AuInS2 (Pccm, No. 49) by r2SCAN+rVV10 -> hydrostatic pressure coefficient of the energy gap -190 meV/GPa, calculated dE_g/d ln V 4.63 eV, calculated volume deformation potential of the minimum direct band gap 3.68 eV, bulk modulus under hydrostatic loading 24.4 GPa
SrCrO4 (strontium chromate) (I41/amd, No. 141) by r2SCAN meta-GGA -> hydrostatic pressure coefficient of the energy gap -7.1 meV/GPa, calculated dE_g/d ln V 0.46 eV, calculated volume deformation potential of the minimum direct band gap 0.46 eV, bulk modulus under hydrostatic loading 65.4 GPa; vs observed: SrCrO4 (P21/c): pressure slope of the gap = 17 meV/GPa (give or take 5, of the indirect edge, by optical absorption, on a single crystal)
K2ZrSi3O9·H2O (P212121) by r2SCAN meta-GGA -> hydrostatic pressure coefficient of the energy gap 93.4 meV/GPa, calculated dE_g/d ln V -4.28 eV, calculated volume deformation potential of the minimum direct band gap -4.10 eV, bulk modulus under hydrostatic loading 45.8 GPa
K3Ba2PaS6 (C2/m, No. 12) by r2SCAN+rVV10 -> hydrostatic pressure coefficient of the energy gap 18.0 meV/GPa, calculated dE_g/d ln V -0.58 eV, calculated volume deformation potential of the minimum direct band gap -0.57 eV, bulk modulus under hydrostatic loading 32.5 GPa